C15 LaNi<sub>2</sub> by AM05 -> volume per atom 15.7 Å³/atom; vs experiment: volume = 16.80 Å³/atom (diffraction)
V<sub>4</sub>ZnC<sub>2</sub>As in P-6m2, hexagonal, uniaxial strain ε = +0.75% along [11-20] by r2SCAN+D3(BJ)-ATM -> volume per atom 11.8 Å³/atom
chromium phosphide (CrP) in I4<sub>1</sub>md, tetragonal by r2SCAN meta-GGA -> volume per atom 12.1 Å³/atom; vs experiment: CrP (Pnma): volume = 12.47 Å³/atom (diffraction)
ZnMg4S2Se3 in I-4m2 by r2SCAN meta-GGA -> volume per atom 24.0 Å³/atom
HgMg<sub>2</sub>S<sub>2</sub>Te in P3m1, trigonal by revTPSS -> volume per atom 27.1 Å³/atom
AgCo<sub>3</sub>Al<sub>4</sub> in P4/mmm, tetragonal by PET-OMat-S (machine-learned potential) -> volume per atom 12.8 Å³/atom
KPbGeO3F in P-6m2 by DFT (PBEsol) -> volume per atom 19.1 Å³/atom
Nb<sub>2</sub>Co<sub>3</sub>Al in Cmmm, orthorhombic by DFT (PBEsol) -> volume per atom 12.9 Å³/atom
Ag6Si in R-3m by DFT-LDA -> volume per atom 15.8 Å³/atom
InAlN<sub>2</sub> in Pmc2<sub>1</sub>, orthorhombic by DFT (PBEsol) -> volume per atom 12.8 Å³/atom
Ni<sub>5</sub>Si<sub>2</sub> in C2/c, monoclinic by MACE-MPA-0 (machine-learned potential) -> volume per atom 11.1 Å³/atom
GeSi13 in Cm, at 0.5 GPa by DFT-LDA -> volume per atom 19.6 Å³/atom
Sc<sub>4</sub>CoRu<sub>3</sub>C<sub>8</sub> in I-42m, tetragonal by r2SCAN meta-GGA -> volume per atom 11.2 Å³/atom
MgFe2B2 in I4/mmm by HSE06 hybrid DFT (remark: not the ground state; doubtful) -> volume per atom 10.6 Å³/atom
ZnPbTi4N2 in P-6m2 by r2SCAN meta-GGA -> volume per atom 14.0 Å³/atom
Ba2ScAuO6 in Fm-3m by r2SCAN meta-GGA -> volume per atom 13.8 Å³/atom
Co3PdNi4 in C2/m, +2% biaxial strain in the (100) plane by SevenNet-0 (machine-learned potential) -> volume per atom 11.6 Å³/atom
Ca<sub>3</sub>PdCu in P2<sub>1</sub>/m, monoclinic by DFT (PBEsol) -> volume per atom 25.1 Å³/atom
CaH<sub>2</sub>F<sub>4</sub> in Fddd, orthorhombic by HSE06 hybrid DFT -> volume per atom 10.8 Å³/atom
Hf<sub>3</sub>Pt<sub>2</sub>NiSi<sub>3</sub> in P3m1, trigonal by PET-OMat-S (machine-learned potential) -> volume per atom 18.0 Å³/atom
C<sub>18</sub>H<sub>24</sub>N<sub>2</sub>O<sub>4</sub> in P-1, triclinic by HSE06+D3 -> volume per atom 8.6 Å³/atom; vs experiment: volume = 9.02 Å³/atom (93 K, diffraction)
Ir7Sn in Fm-3m by HSE06 hybrid DFT -> volume per atom 14.6 Å³/atom
InSn<sub>3</sub> in I-42d, tetragonal by r2SCAN meta-GGA -> volume per atom 27.4 Å³/atom
C15 ZrCo<sub>2</sub>, under biaxial strain of +0.5% in the (001) plane by r2SCAN meta-GGA -> volume per atom 13.4 Å³/atom; vs experiment: unstrained ZrCo2 (Fd-3m): volume = 13.89 Å³/atom (diffraction)